PET-MAD-S 1.6 (machine-learned potential) predicts that orthorhombic TaMo2VSi4 in Pmm2 (remark: doubtful: it relaxed to a cell whose proportions differ from the given one's by over 8%; without LO-TO splitting) has an ω_max(Γ) of 409 cm-1. Stillinger-Weber (force field) gives monoclinic Cd6SeS3Te2 in C2 a K0 of 51 GPa. DFT-r2SCAN predicts that orthorhombic ordered TiSi0.5Ge0.5 in Pmmm has a ΔEf of -0.49 eV/atom. HISS predicts that 4H-Ag in P63/mmc (-2.4% uniaxial strain along [11-20]) has a DOS within ~0.2 eV of EF of 0.231 states/eV per atom, a mean Fermi velocity ⟨vF⟩ of 15.43 10⁵ m/s and a uniaxial normal stress (compression negative) of -2.424 GPa. MACE-MPA-0 (machine-learned potential) predicts that tetragonal Co5Al4Ge in P4/mmm (+1% uniaxial strain along [001], other dimensions held) has a lowest optical-branch frequency at the BZ center (negative for an imaginary mode) of 90.58 cm-1. DFT-HSE06 predicts that γ′-TiNi3 has a K0 of 212 GPa. DFT-HSE06 gives monoclinic Au2ZnSiS2Se2 in C2 a computed VBM–CBM gap of 1.51 eV. mBEEF gives trigonal Ba2ZnF6 in P-3m1 a V/N of 15.0 Å^3/atom. BEEF-vdW predicts that tetragonal TaMo2 in P4/mmm has a V/N of 16.6 Å^3/atom. DFT (LDA) predicts that tetragonal TiWAl in I4mm has a DOS within ~0.2 eV of EF of 1.040 states/eV per atom and a mean Fermi velocity ⟨vF⟩ of 2.392 10⁵ m/s. DFT-r2SCAN gives tetragonal OsGaIn in I4mm a theoretical density of 12.65 g/cc, an average nearest-neighbor distance ⟨dNN⟩ of 2.679 Å, an a-axis lattice constant of 3.286 Å, a cell length c of 9.114 Å and an average distance from the In site to its 10 nearest neighbors of 2.874 Å. DFT-HSE06 gives full-Heusler MnCo2Si (+1% biaxial strain in the (001) plane) a lowest optical-branch frequency at the BZ center (negative for an imaginary mode) of 265.5 cm-1. In the lab, unstrained LaNbO4 (C2/c) shows a volume of 13.95 Å³/atom (diffraction). DFT-r2SCAN gives scheelite LaNbO4 (+1.6% biaxial strain in the (001) plane) a V/N of 14.4 Å^3/atom. DFT-PBEsol predicts that cubic Au3NbTe4 in P-43m (-3% biaxial strain in the (110) plane) (remark: doubtful) has a static k value of 13.3. DFT-r2SCAN predicts that Ruddlesden-Popper Sr3Fe2O6 (+3% shear strain between [001] and [110]) (remark: not the ground state) has a lowest optical-branch frequency at the BZ center (negative for an imaginary mode) of 85.71 cm-1. DFT-PBEsol predicts that HfTiZnGa in I-4m2 (remark: without LO-TO splitting) has an ω_max(Γ) of 247 cm-1.